{"formula": "orthorhombic In₃Ga₂AlP₆", "sg": "C222", "xc": "GGA-PBEsol", "hole mass (harmonic mean over directions) [m_e]": 0.192, "shear modulus (Hill average) [GPa]": 39.51, "Young's modulus (Hill average) [GPa]": 100.9, "Poisson's ratio (Hill average)": 0.277, "Vickers hardness (empirical estimate) [GPa]": 5.966}
{"formula": "monoclinic Cu₂V₂O₆Te", "sg": "C2/m", "xc": "PBE+U", "largest spin moment on one atom [μB]": 1.920}
{"formula": "monoclinic Sr₂TeO₅", "sg": "C2/c", "xc": "GGA-PBEsol", "density [g/cm³]": 5.606, "mean distance to the nearest neighbour [Å]": 2.067, "lattice constant a [Å]": 12.41, "lattice constant b [Å]": 5.860, "lattice constant c [Å]": 7.452, "β of the conventional cell [°]": 123.2}
{"formula": "orthorhombic TiWCoAl", "sg": "Pmmm", "xc": "r²SCAN", "density of states within about 0.2 eV of the Fermi level [states/eV per atom]": 1.016, "mean Fermi velocity [10⁵ m/s]": 3.192}
{"formula": "monoclinic Sc₄Ir₇Co", "sg": "C2/m", "case": "uniaxial strain ∥ [001]: +0.8%", "xc": "GGA-PBEsol", "volume [Å³ per atom]": 16}
{"formula": "monoclinic Ge₂HfN₄", "sg": "Pm", "case": "(010)-plane biaxial strain: +4.5%", "xc": "HSE06@PBE", "calculated smallest direct gap [eV]": 2.212}
{"formula": "dibismuth triselenide (Bi₂Se₃)", "case": "free-standing 2D crystal", "xc": "LDA", "calculated smallest direct gap [eV]": 1.225}
{"formula": "trigonal copper aluminum dioxide (CuAlO₂)", "sg": "P3m1", "xc": "r2SCAN+D3(BJ)-ATM", "volume [Å³ per atom]": 11, "experiment": "CuAlO2 (R-3m): volume = 10.04 Å³/atom (diffraction)"}
{"formula": "hexagonal tin monocarbide (SnC)", "sg": "P6₃mc", "xc": "GGA-PBEsol", "calculated smallest direct gap [eV]": 0.889}
{"formula": "rhombohedral YAlN₂", "sg": "R3̄m", "case": "at the lattice parameters of YScN₂", "xc": "GGA-PBE", "hole mass (harmonic mean over directions) [m_e]": 0.397}
{"formula": "monoclinic InB₂N₃", "sg": "Cm", "xc": "HSE03", "calculated smallest direct gap [eV]": 3.456}
{"formula": "tetragonal Al₂PAs", "sg": "P4̄m2", "xc": "LDA", "shear modulus (Hill average) [GPa]": 44.18, "Young's modulus (Hill average) [GPa]": 112.5, "elastic constant C11 [GPa]": 151.1, "elastic constant C12 [GPa]": 35.21, "elastic constant C13 [GPa]": 62.86}